Computed values

Crystal & Symmetry & Case & Functional & Remark & Result & observed \\
\hline
CsNaAsH & P3m1 & - & LDA & - & cell volume per atom 26.1 Å^3/atom & - \\
B3 BeSe & - & - & GGA-PBEsol & - & max. Γ phonon freq. (computed cell) 610.3 1/cm & - \\
S2 Sb2 Se1 & R3̄m & - & rVV10 & doubtful: the gap is so narrow that the bands may be inverted & average electron effective mass 0.16 m₀ & - \\
Ag4 Al3 In1 Sc4 & Imm2 & - & GGA-PBEsol & doubtful: it relaxed to a cell whose proportions differ from the given one's by over 8% & polycrystalline longitudinal sound velocity 5.140 km/s; speed of sound (shear waves, polycrystal) 2.897 km/s; Debye temperature from elastic constants 360.9 K & - \\
Br1 Cl1 H2 Na4 O2 & Pm & - & HSE06+BSE & - & lowest direct exciton binding energy 0.811 eV; lowest optically allowed excitonic transition energy 4.228 eV; index of refraction at 589 nm (excitons included) 1.765 & - \\
Cd1 H6 Ru1 Sr1 & Cm & - & GGA-PBEsol & doubtful: it relaxed to a cell whose proportions differ from the given one's by over 8% & average electron effective mass 0.75 m₀ & - \\
Ag3 Nb1 Ta1 W1 & Pm & - & HSE12 & - & calculated band gap 0.00 eV & - \\
Pb4 S4 Se1 Zn1 & R3m & - & SevenNet-l3i5 (machine-learned potential) & - & E_form -0.50 eV atom⁻¹ & - \\
I1 Ir1 O6 Sr1 & P312 & - & GGA-PBEsol & without LO-TO splitting & top zone-centre optical mode 665 1/cm & - \\
Ag2AlBSe4 & I-4 & - & r²SCAN & - & E_form -0.43 eV atom⁻¹ & - \\
Ge1 Te1 & P6₃/mmc & - & GGA-PBEsol & - & electronic DOS in a window of about ±0.2 eV centered on the Fermi energy 0.188 states/eV per atom; average vF 6.507 10⁵ m/s; Hill shear modulus 26.91 GPa; Young's modulus (Voigt–Reuss–Hill average) 68.87 GPa; elastic stiffness constant C11 69.70 GPa; elastic stiffness constant C12 34.17 GPa & Ge1 Te1 (R3m): shear modulus = 23.4 GPa (ultrasonic pulse-echo time of flight), Young's modulus = 50.9 GPa (resonant ultrasound spectroscopy at room temperature) \\
Ba1 I1 Te1 & Immm & - & PET-MAD-S 1.6 (machine-learned potential) & - & softest optical mode frequency at q = 0 (negative if unstable) 31.86 1/cm & - \\
Lu1 N3 W1 & Ama2 & - & DD-RSH-CAM & - & calculated band gap 2.80 eV & - \\
Ga3 O7 V1 & R3m & +1% biaxial strain in the (11-20) plane & GGA-PBEsol & - & calculated lowest direct bandgap 3.347 eV & - \\
BaAu2Ga2 & I4/mmm & +2.25% uniaxial strain along [001], other dimensions held & r²SCAN & - & electronic DOS in a window of about ±0.2 eV centered on the Fermi energy 0.523 states/eV per atom; strain energy per atom 2.571 meV atom⁻¹; uniaxial normal stress (compression negative) 1.480 GPa & - \\
Cd3 Mg1 Te4 & P3m1 & - & MACE-MPA-0 (machine-learned potential) & - & softest optical mode frequency at q = 0 (negative if unstable) 23.63 1/cm & - \\